{"formula": "Ag2AlBSe4(100) surface", "sg": "I-4", "case": "t_film = 14.4 Å", "xc": "DFT-HSE06", "ionisation energy [eV]": 6.13}
{"formula": "MoNiSi", "sg": "Pnma", "case": "(100) surface, 8.9 Å film", "xc": "SOGGA", "remark": "doubtful: it includes the strain energy of another functional's geometry", "surface energy per unit area [J/m²]": 3.38}
{"formula": "Sr2Ag4SnGe3", "sg": "C222", "case": "Pd on the Ag site (site 1 of 3), 1 of 12 replaced", "xc": "r2SCAN+rVV10+SOC", "electronic DOS in a window of about ±0.4 eV centered on the Fermi energy [states/eV per atom]": 0.408}
{"formula": "Sr3Al2SnGe", "sg": "Imm2", "case": "neutral Al-on-Sn antisite defect, relative to the pure elements, supercell of 35 atoms", "xc": "r2SCAN+rVV10", "remark": "doubtful: it includes the strain energy of another functional's geometry", "E_form [eV]": 1.26}
{"formula": "LaIr4Ge6", "case": "(001) film, about 9 Å thick (on the ordered crystal's own axes), with Sn for the outermost Ge", "xc": "DFT-PBEsol", "vacuum work function [eV]": 4.52}
{"formula": "ZrFeCo4", "sg": "F-43m", "case": "Pt on the Fe site, 1 of 4 replaced", "xc": "DFT-r2SCAN", "lattice parameter a [Å]": 6.755, "⟨d⟩ from the doped site to its 16 NNs [Å]": 2.831, "volume change per atom [%]": 0.815}
{"formula": "holmium(III) oxide", "sg": "P-3m1", "xc": "DFT-PBEsol", "remark": "not the ground state", "atomic volume [Å^3/atom]": 13.1, "experiment": "Ho2O3 (Ia-3): volume = 14.80 Å³/atom (diffraction)"}
{"formula": "Mg2SeTe(110) surface", "sg": "P4/mmm", "case": "t_film = 17.1 Å", "xc": "DFT-PBEsol", "computed smallest valence-to-conduction band gap at the same k-point [eV]": 0.999}
{"formula": "C54 titanium disilicide", "sg": "Fddd", "case": "K on the Ti site, 12.5% K doping", "xc": "HISS", "electronic DOS in a window of about ±0.4 eV centered on the Fermi energy [states/eV per atom]": 0.278}
{"formula": "cadmium metastannate", "sg": "R3c", "case": "neutral interstitial F atom, 40 atoms/cell", "xc": "DFT-HSE06", "maximum host-atom displacement [Å]": 0.768}
{"formula": "KAgZrF6", "sg": "P312", "case": "neutral Ag self-interstitial, relative to the pure elements, supercell of 27 atoms", "xc": "DFT (LDA)", "E_form [eV]": 1.89}
{"formula": "Ti12AgIn3", "sg": "P4/mmm", "case": "Pb on the In site (site 2 of 2), 1 of 6 replaced", "xc": "DFT-r2SCAN", "lattice parameter a [Å]": 4.141, "cell parameter along the c axis [Å]": 16.55, "⟨d⟩ from the doped site to its 12 NNs [Å]": 2.950, "volume change per atom [%]": 0.332}
{"formula": "TaWMo2N4", "sg": "P-3m1", "case": "Mn on the Mo site, 1 of 8 replaced", "xc": "DFT-r2SCAN", "ΔE_sub [eV]": 0.04}
{"formula": "LaScRhSi2", "sg": "I-4m2", "xc": "DFT-HSE06", "remark": "doubtful: it includes the strain energy of another functional's geometry", "formation energy from the elements [eV atom⁻¹]": -1.04}
{"formula": "HfPtCuIn(110) surface", "sg": "F-43m", "case": "t_film = 9.1 Å", "xc": "DFT-HSE06", "remark": "doubtful", "electronic DOS in a window of about ±0.2 eV centered on the Fermi energy [states/eV per atom]": 0.354}
{"formula": "Mg4Pd5Au", "sg": "P4/mmm", "xc": "PET-MAD-S 1.6 (machine-learned potential)", "remark": "doubtful: the cell is unstable against strain in DFT", "bulk modulus B0 [GPa]": 99}